- LiCaAlF6 in P-31c: r²SCAN+rVV10 ΔHf -3.90 eV atom⁻¹
- silver gallium ditelluride (AgGaTe2) in I-42d, #122: OFR2 ΔHf -0.28 eV atom⁻¹; vs expt.: formation enthalpy -0.3633 eV/atom
- dolomite calcium magnesium dicarbonate in R-3, #148: r²SCAN+rVV10 ΔHf -2.37 eV atom⁻¹; vs expt.: formation enthalpy -2324.5 kJ/mol (dolomite, 298 K)
- ytterbium silver germanide (YbAgGe) in P-62m, #189: revTPSS ΔHf -0.60 eV atom⁻¹
- intermetallic IrSn2 in Fm-3m, #225: HSE06, corrected for spin-orbit coupling ΔHf -0.36 eV atom⁻¹
- PbFeO(BO3) in Pnma, #62: HSE06 ΔHf -1.87 eV atom⁻¹
- holmium diboride (HoB2) in P6/mmm, #191: MACE-MPA-0 (a learned potential that was trained on PBE), at its own relaxed structure and not DFT's ΔHf -0.61 eV atom⁻¹
- intermetallic GdPd3 in Pm-3m, #221: PBEsol ΔHf -0.85 eV atom⁻¹; vs expt.: formation enthalpy -319 kJ/mol (powder, direct synthesis calorimetry)